We ran B1WC on trigonal SnZrHfSe6 [P312, No. 149] ((0001) biaxial strain, ε = -1%) and found that its computed bandgap energy is 0.7 eV. When orthorhombic Al2B3N5 [Imm2, No. 44] ((001) biaxial strain, ε∥ = +2%, ε⊥ = 0) is calculated with B1WC, the computed bandgap energy is 4.4 eV. When rhombohedral InKC2O6 [R-3, No. 148] ((0001) biaxial strain, ε = -0.8%) is calculated with TM, the computed bandgap energy is 3.6 eV. We ran BEEF-vdW on orthorhombic K2GeClBr3 [Immm, No. 71] and found that its computed bandgap energy is 1.6 eV. When TaNi2 [I4/mmm] is calculated with DFT-HSE06, the computed bandgap energy is 0.0 eV. We ran HSE12+SOC on PtTe2 [P-3m1] (+1% uniaxial strain along [11-20]) and found that its computed bandgap energy is 0.0 eV. Experimentally, PtTe2 (1T monolayer, P-3m1) has a band gap of 0.51 eV (monolayer, film, scanning tunneling spectroscopy). We ran evGW0@r2SCAN on trigonal InSrSiH [P3m1, No. 156] and found that its computed bandgap energy is 1.1 eV. We ran DFT-HSE06 on trigonal Cd3Mg3Se2Te4 [P3m1, No. 156] and found that its computed bandgap energy is 1.7 eV. We ran RS-DDH on rhombohedral GaAlBaB2O7 [R3, No. 146] and found that its computed bandgap energy is 8.2 eV. When hexagonal CuAuTa [P-6m2, No. 187] is calculated with r2SCAN+rVV10, the computed bandgap energy is 0.0 eV. When rhombohedral Al7N3Sb4 [R3, No. 146] is calculated with GW (G0W0 from HSE06), the computed bandgap energy is 1.4 eV. We ran DFT-HSE06 on monoclinic MnTi4Hf [C2/m, No. 12] and found that its computed bandgap energy is 0.0 eV.